Computed values

compound & space group & case & theory & remark & result & experimental value \\
\hline
trigonal MgS$_4$Zn$_3$ & P3m1 & - & r²SCAN & - & net magnetization 0.00 Bohr magnetons per atom & - \\
B2 ScZn & - & - & GGA-PBEsol & - & ΔE$_f$ -0.39 eV/atom & formation enthalpy -83 kJ/mol (298 K, high-temperature direct synthesis calorimetry) \\
tetragonal AlTc$_3$W$_2$ & P4/mmm & - & r²SCAN & - & net magnetization 0.00 Bohr magnetons per atom & - \\
Cr4SnSe8 & F-43m & - & r2SCAN, Reuss's bound at 300 K & - & r2SCAN-calculated K$_{Reuss}$ at 300 K 49.2 GPa & - \\
cubic F$_6$MoNaTl$_2$ & Fm-3m & (331) surface & r2SCAN+U & - & surface formation energy 0.43 J/m² & - \\
LaFeRhSi2 & P4/nmm & element: Fe & r²SCAN & - & ⁵⁷Fe IS range over all sites 0.00 mm/s; iron-57 quadrupolar splitting (QS) 0.21 mm/s & - \\
chalcopyrite zinc tin antimonide & - & - & r2SCAN+rVV10 & - & ρ 5.72 g cm⁻³; energy relative to competing phases -41 meV/atom; cohesion energy 2.77 eV/atom & density 5.752 g/cm³ (chalcopyrite, X-ray) \\
tetragonal Ag$_2$GaInS$_4$ & I-42m & - & HSE06 & - & highest principal lattice thermal conductivity at 300 K from the Peierls–Boltzmann equation with the HSE06 hybrid functional 2.11 W/m·K; HSE06 gain in phonon thermal conductivity at 300 K on removing isotope scattering 0.51 % & - \\
tetragonal BaPdSi$_3$ & I4mm & - & GGA-PBEsol & - & net magnetization 0.00 Bohr magnetons per atom & - \\
Ca2W3O8 & Cm & - & r2SCAN+U & - & ΔE$_f$ -2.43 eV/atom & - \\
TbSb & Pm-3m & - & r²SCAN & - & ρ 8.49 g cm⁻³; energy relative to competing phases 441 meV/atom; DOS at the Fermi level 0.53 per eV per atom & - \\
half-Heusler PtSbSc & - & (111) surface & r²SCAN & may be polar & surface formation energy 1.54 J/m² & - \\
monoclinic aluminum selenide & Cc & - & r²SCAN & - & lattice contribution to the thermal conductivity along a at 300 K (Boltzmann transport, r2SCAN functional) 4.97 W/m·K; κ$_{ph}$(300 K) parallel to b from the Peierls–Boltzmann equation at the r²SCAN level 4.20 W/m·K; κ$_L$,c(300 K) from DFT (r2SCAN) + phonon BTE 6.93 W/m·K; phonon mean free path at 50% cumulative lattice thermal conductivity at 300 K (BTE, r2SCAN) 87.1 nm; average LTC at 300 K excluding isotope scattering, from r2SCAN Boltzmann transport calculations 5.34 W/m·K; four-phonon scattering fraction for heat-carrying modes at 300 K from the Boltzmann transport equation with r2SCAN 12.0 % & - \\
monoclinic Cu$_2$In$_2$MgS$_5$ & Cm & - & strained cells' levels (r2SCAN, without spin-orbit coupling) & - & valence-band deformation potential 1.6 eV & - \\
cubic Ca$_6$HfO$_8$ & Fm-3m & - & Boltzmann equation in the hybrid HSE06 & - & ratio of coherences' conductivity κ$_C$ to total lattice thermal conductivity at 300 K (Boltzmann equation, HSE06) 5.41 %; max-to-min anisotropy ratio of the phonon thermal conductivity at 300 K from HSE06 BTE calculations 1.00; LTC in the most thermally resistive direction at 300 K from the phonon Boltzmann equation at the HSE06 level 6.86 W/m·K; average phonon linewidth-to-frequency ratio at 300 K from the Boltzmann transport equation with HSE06 1.88 %; Tr(κ$_{ph}$)/3 at 300 K at the HSE06 level 6.86 W/m·K & - \\
CuSn2 & Fm-3m & - & the Boltzmann equation for a metal (on r2SCAN's electron-phonon coupling, with PBEsol's spin-orbit correction) & - & electronic mean free path ℓ at T = 300 K from r²SCAN, with any spin–orbit coupling correction included 11.2 nm; r2SCAN electron-phonon resistivity at 300 K, SOC-corrected where applicable 8.23 micro-ohm cm; r2SCAN resistivity of a square wire of width 8 nm at 300 K, including any spin-orbit correction 15.8 micro-ohm cm; electron Drude lifetime τ$_D$ at T = 300 K from r2SCAN, with spin–orbit correction if any 8.1 fs; ratio of the resistivity along the least conductive direction to that along the most conductive 1.00; electron-phonon resistivity at 300 K along the direction of highest conductivity 8.23 micro-ohm cm & - \\
orthorhombic Ga$_2$O$_5$Si & Pnnm & temperature: 300 & r²SCAN & - & κ$_L$,c(300 K) from DFT (r2SCAN) + phonon BTE 6.03 W/m·K & - \\
tetragonal Au$_2$Sc$_2$Sn & P4/mbm & - & r²SCAN & - & principal plasma energy ratio ħω_p,mid/ħω_p,max 0.45; flat-surface solar absorptance 38 %; luminous transmittance in daylight (10 nm film) 18 %; LSPR quality factor −ε′/ε″ (λ = 633 nm) 0.00; reflectivity R(λ = 633 nm) 60 %; 633 nm reflectivity contrast between light polarizations 2 points & - \\
2H-CuAlO2 & P63/mmc & - & r²SCAN & - & r2SCAN Boltzmann-transport lattice thermal conductivity κ$_l$ along the best-conducting direction at 300 K 78.49 W/m·K; lattice thermal conductivity enhancement on isotopic purification at 300 K (r2SCAN) 1.59 % & - \\
monoclinic BiO$_4$Sc & P2/c & - & AMSET without the carriers' screening of phonons (r2SCAN's bands fitted to HSE06's, with spin-orbit coupling) & - & ratio of POP to total scattering rate for electrons in the pristine crystal at T = 900 K 98 %; n-type power factor anisotropy at 900 K (AMSET, best-axis peak over worst-axis value at the same doping) 2.8; peak n-type thermoelectric power factor S²σ at 900 K along the most favorable axis, from AMSET 4.9 μW/(cm K²); electrical conductivity σ calculated with AMSET for 10¹⁹ cm⁻³ electron doping at 900 K 13 S/cm; μ$_e$ (n = 10¹⁹ cm⁻³, 900 K, AMSET) 8 cm²/Vs & - \\
trigonal Au$_2$Sb & P-3m1 & - & r2SCAN+rVV10 & - & ρ 13.14 g cm⁻³; cohesion energy 3.39 eV/atom; DOS at the Fermi level 0.387 per eV per atom & - \\
half-Heusler RhScTe & - & - & r2SCAN's bands fitted to HSE06's (with spin-orbit coupling) & - & HSE06+SOC band gap of the bands used 0.91 eV & - \\
rhombohedral LiO$_6$RuSr$_3$ & R-3c & - & r²SCAN & - & average volume per atom 13.5 Å³/atom & - \\
trigonal Be$_2$CaP$_2$ & P-3m1 & (10-11) surface & r²SCAN & - & IP 3.90 eV & - \\